{"compound": "FeGe4NiY2", "space_group": "Amm2, #38", "method": "HISS", "volume [Å³ per atom]": 17.5}
{"compound": "AsBePRb4", "space_group": "R3m, #160", "method": "PET-OMAD-S (machine-learned potential)", "volume [Å³ per atom]": 36.2}
{"compound": "C5Cl3MnO5Sn", "space_group": "P2_1/c, #14", "system": "(001) in-plane biaxial strain of -1%", "method": "DFT (LDA)", "mean electron effective mass [electron masses]": 1.60}
{"compound": "MgPbSe2Sn3Te3", "space_group": "Amm2, #38", "system": "(001) in-plane biaxial strain of +0.5%", "method": "PET-OMat-S (machine-learned potential)", "volume [Å³ per atom]": 30.9}
{"compound": "NaCd2InS4", "space_group": "Cm", "method": "DFT (r2SCAN)", "formation energy [eV per atom]": -0.90}
{"compound": "GaIr4Sc5", "space_group": "P4/mmm, #123", "method": "optB88-vdW", "remark": "doubtful", "density of states within about 0.2 eV of the Fermi level [states/eV per atom]": 0.316}
{"compound": "CuF6V", "space_group": "R-3, #148", "method": "RPA@r2SCAN", "formation energy [eV per atom]": -2.34}
{"compound": "NiAgAl4", "space_group": "P4/mmm", "method": "DFT (r2SCAN)", "formation energy [eV per atom]": -0.26}
{"compound": "AsTa", "space_group": "P-62m, #189", "method": "PET-MAD-S 1.6 (machine-learned potential)", "volume [Å³ per atom]": 20.1}
{"compound": "Bi2CdK2Rb2", "space_group": "R-3m, #166", "system": "(10-10) in-plane biaxial strain of +1%", "method": "DFT-PBEsol", "mean electron effective mass [electron masses]": 0.17}
{"compound": "cubic Nb3Sn", "system": "(110) in-plane biaxial strain of -2%", "observed": "unstrained Nb3Sn (Cr3Si type, Pm-3n): density = 8.95 g/cm³", "method": "DFT (r2SCAN)", "density [g/cm³]": 8.979, "mean distance to the nearest neighbour [Å]": 2.687, "shortest distance from Nb to its first shell of neighbours [Å]": 2.599, "longest distance from Nb to its first shell of neighbours [Å]": 3.353, "strain normal to the (110) plane [%]": 2.571}
{"compound": "Ag3F7Ti", "space_group": "R3m, #160", "method": "revTPSS", "mean electron effective mass [electron masses]": 0.64}
{"compound": "B2CrGaO6", "space_group": "R-3, #148", "system": "uniaxial strain ε = +0.75% along [0001]", "method": "DFT-PBEsol", "net magnetic moment [μB per atom]": 0.30}
{"compound": "Cd3SiS2F6", "space_group": "P-3m1", "method": "rev-vdW-DF2", "formation energy [eV per atom]": -2.01}
{"compound": "C13H11Br2N2Sb", "space_group": "Cm, #8", "observed": "volume = 12.23 Å³/atom (120 K, diffraction)", "method": "DFT (r2SCAN)", "volume [Å³ per atom]": 13.0}
{"compound": "CSi8Sn", "space_group": "R3m, #160", "method": "GFN1-xTB (tight binding)", "volume [Å³ per atom]": 20.5}
{"compound": "Ag4Sn", "space_group": "C2/m", "system": "+2.4% biaxial strain in the (100) plane", "method": "DFT-PBEsol", "density of states within about 0.2 eV of the Fermi level [states/eV per atom]": 0.255, "mean in-plane stress, positive in tension [GPa]": 1.818}
{"compound": "C2SiTa", "space_group": "R3m, #160", "method": "r2SCAN+rVV10", "lowest optical phonon at the zone centre (negative if imaginary) [cm⁻¹]": -68.47}
{"compound": "Au2Bi2In", "space_group": "P6_3/mmc, #194", "system": "at a pressure of 2 GPa", "method": "DFT (r2SCAN)", "change in volume [%]": -2.502}
{"compound": "CMgN2", "space_group": "R-3m, #166", "system": "uniaxial ε_[0001] = -3%, ε⊥ = 0", "method": "DFT (r2SCAN)", "mean electron effective mass [electron masses]": 0.97}
{"compound": "Sc4TiMnPt6", "space_group": "P-3m1", "method": "DFT (r2SCAN)", "formation energy [eV per atom]": -1.10}
{"compound": "BiLuO6Sr2", "space_group": "C2/m, #12", "system": "(010) in-plane biaxial strain of -0.8%", "method": "hybrid DFT (HSE06)", "computed smallest direct gap [eV]": 4.020, "energy relative to the unstrained cell [meV/atom]": 1.904, "mean in-plane stress, positive in tension [GPa]": -2.387}
{"compound": "In2NiPd", "space_group": "Pmmm, #47", "system": "P4/mmm-type ordering", "method": "DFT (r2SCAN)", "volume [Å³ per atom]": 16.4}
{"compound": "ordered SrTe0.8Se0.2", "space_group": "C2/m, #12", "method": "HSE03", "computed smallest direct gap [eV]": 2.806}